Simulation summary

EAM (force field) gives TaMo (R-3m) (+4.5% biaxial strain in the (0001) plane) a volume of 17.6 Å³/atom.
PW91 gives 2H-copper aluminum oxide a volume of 10.3 Å³/atom. Experiment gives CuAlO2 (P63/mmc) a volume of 9.99 Å³/atom (diffraction).
rev-vdW-DF2 gives CdSn5O6 (P4mm) a volume of 18.1 Å³/atom.
PET-MAD-S 1.6 (machine-learned potential) predicts that Sr2HfSnO6 (#123) (under 2.5 GPa pressure) has a volume of 13.5 Å³/atom.
MACE-MPA-0 (machine-learned potential) predicts that ScGa2In3N6 (#12) (uniaxially strained by +1% along [001]) has a volume of 11.7 Å³/atom.
r²SCAN+rVV10 predicts that SiGe7 (#8) has a volume of 22.3 Å³/atom.
PET-OMat-S (machine-learned potential) gives CdZn3S4 (#156) (uniaxially strained by +2.4% along [1-100]) a volume of 21.8 Å³/atom.
rSCAN predicts that wurtzite ZnSe (P63mc) (+1.5% biaxial strain in the (0001) plane) has a volume of 23.1 Å³/atom. Experiment gives unstrained ZnSe (P63mc) a volume of 22.39 Å³/atom (diffraction).